{"formula": "MoNbRu2", "sg": "I4/mmm, no. 139", "xc": "DFT (PBE)", "length of lattice vector a [angstrom]": 4.045, "length of lattice vector c [angstrom]": 7.509, "density [g/cm³]": 10.57, "average nearest-neighbor distance [angstrom]": 2.759, "min. Mo–1NN distance [angstrom]": 2.759, "longest Mo bond length in the first coordination shell [angstrom]": 2.860}
{"formula": "La2NAs", "sg": "P3m1, no. 156", "xc": "DFT (PBEsol)", "length of lattice vector a [angstrom]": 4.218, "length of lattice vector c [angstrom]": 7.344, "density [g/cm³]": 5.383, "average nearest-neighbor distance [angstrom]": 2.526}
{"formula": "HfZrSiGe", "sg": "Pmma", "case": "on the lattice of HfTiSiGe", "xc": "MACE-MPA-0 (machine-learned potential)", "Hill shear modulus [GPa]": 52.81, "Hill Young's modulus EH [GPa]": 144.9, "Poisson's ratio (Voigt–Reuss–Hill average)": 0.371, "isotropic aggregate VP [km s⁻¹]": 5.323, "S-wave velocity of the polycrystalline material [km s⁻¹]": 2.407, "elastic-constant Debye temperature TD [K]": 315.1}
{"formula": "SnSi6C7", "sg": "R3m, no. 160", "case": "biaxially strained by +1% in the (0001) plane", "xc": "DFT (PBEsol)", "hole conductivity effective mass (directional harmonic mean) [mₑ]": 0.617, "energy relative to the unstrained structure [meV/atom]": 3.518, "average in-plane stress (tensile positive) [GPa]": 5.066}
{"formula": "In2GaPSb2", "sg": "P3m1", "xc": "PET-OMat-S (machine-learned potential)", "remark": "without LO-TO splitting", "highest phonon wavenumber at q = 0 (without LO–TO splitting) [1/cm]": 288}
{"formula": "Mo2Ru2CP3", "sg": "P3m1, no. 156", "xc": "DFT (r2SCAN)", "E_form [eV atom⁻¹]": -0.21}
{"formula": "Cs4LiFeBr8", "sg": "P4/mmm, no. 123", "case": "biaxially strained by +1.5% in the (001) plane", "xc": "DFT (PBEsol)", "magnetic moment [μB/atom]": 0.21}
{"formula": "CuBiSeTe", "sg": "R3m, no. 160", "xc": "DFT (PBEsol)", "remark": "doubtful: the gap is so narrow that the bands may be inverted", "hole conductivity effective mass (directional harmonic mean) [mₑ]": 0.257}
{"formula": "TaCrMoC3", "sg": "P3m1, no. 156", "case": "biaxially strained by +2% in the (0001) plane", "xc": "DFT (r2SCAN)", "magnetic moment [μB/atom]": 0.33}
{"formula": "Cd2HgZnTe4", "sg": "P3m1, no. 156", "xc": "PBE0@PBE", "calculated bandgap energy [eV]": 1.72}
{"formula": "rock-salt BaS", "sg": "Fm-3m, no. 225", "xc": "DFT (r2SCAN)", "volume per atom [Å³ per atom]": 33.4, "experiment": "volume 32.58 Å³/atom (diffraction)"}
{"formula": "AlCl3", "sg": "Pm-3m", "xc": "PBE+D3(BJ)", "remark": "doubtful: it includes the strain energy of another functional's geometry", "E_form [eV atom⁻¹]": -1.31, "experiment": "AlCl3 (C2/m): formation enthalpy -705.5 kJ/mol (298 K, Kubaschewski thermochemical tables)"}
{"formula": "SrS2", "sg": "I4/mmm, no. 139", "xc": "rSCAN", "hole conductivity effective mass (directional harmonic mean) [mₑ]": 0.897}
{"formula": "BeCdNCl", "sg": "P3m1", "case": "at 20 GPa", "xc": "PET-OMAD-S (machine-learned potential)", "volume per atom [Å³ per atom]": 13.6}
{"formula": "Ba3TaTi2O9", "sg": "P4/mmm", "case": "+1% uniaxial strain along [110]", "xc": "DFT (PBE)", "remark": "doubtful", "magnetic moment [μB/atom]": 0.04}
{"formula": "SrTiB4C4", "sg": "P4/m", "case": "on the lattice of SrZrB4C4", "xc": "DFT (PBEsol)", "average nearest-neighbor distance [angstrom]": 1.749, "avg. NN distance at the Ti site (16 neighbors) [angstrom]": 2.655}